Crystal	Space group	System	Method	Remark	Result	expt.
Al₂CoCu₃Hf₂	P3m1	-0.8% uniaxial deformation along [112̄0]	HSE06 hybrid DFT	-	volume per atom 14.9 Å³ per atom	-
CuMn₃	Pmmn	-0.75% uniaxial deformation along [001]	DFT (PBEsol)	doubtful	longest Mn bond length in the first coordination shell 2.510 angstrom; mean transverse normal strain 0.394 %	-
manganese sulfide	P4₂/mnm	at 5 gigapascals	mTASK	-	net spin moment 0.00 μB per atom	-
AsCuSr	P4/nmm	-	PBEsol0	-	volume per atom 21.4 Å³ per atom	-
CdO₆STi	P3̄1c	-	r2SCAN meta-GGA	-	density 4.924 g cm⁻³; mean nearest-neighbour (NN) spacing 1.774 angstrom; length of lattice vector a 4.883 angstrom; unit-cell parameter c 9.416 angstrom; S-site bond length averaged over the 6 nearest neighbours 1.671 angstrom	-
epsilon-InSe	P-6m2	-	r2SCAN+D3(BJ)	-	volume per atom 29.6 Å³ per atom	-
CoLaZn	P6̄2m	at the lattice parameters of LaIrZn	HLE17	-	density of states N(E) averaged over approximately EF ± 0.2 eV 0.794 states/eV per atom	-
GaPt₂Sc₃	Immm	-0.5% equibiaxial strain in (010)	DFT (PBEsol)	-	volume per atom 18.2 Å³ per atom	-
Mo₃Te₈W	Imm2	-0.75% equibiaxial strain in (010)	rev-vdW-DF2	doubtful	electron effective mass 0.46 m0	-
YAgAl	C2/m	-	DFT (PBEsol)	-	density of states N(E) averaged over approximately EF ± 0.2 eV 0.586 states/eV per atom	-
AuLi4	I4/m	-	DFT (PBEsol)	-	bulk elastic modulus 31 GPa	-
CdSe₃Sn₃Te	Amm2	-	DFT (PBEsol)	-	ΔHf -0.39 eV atom⁻¹	-
Ca₃GeO	Imma	+0.75% uniaxial deformation along [010]	r2SCAN50	-	calculated minimum vertical band gap 2.394 eV	unstrained Ca3GeO (Imma): band gap = 0.8 eV (powder, diffuse reflectance)
alpha-Bi₂O₅Se	Aem2	-	HSE06+D3(BJ)	-	calculated energy gap 4.11 eV	-
Ta6Al7	R-3m	-	PET-OMat-S (machine-learned potential)	-	volume per atom 16.3 Å³ per atom	-
O₈Sr₂W₃	C2/m	-1.2% equibiaxial strain in (010)	r2SCAN meta-GGA	-	longest W bond length in the first coordination shell 2.132 angstrom; strain along the (010) plane normal 0.874 %	-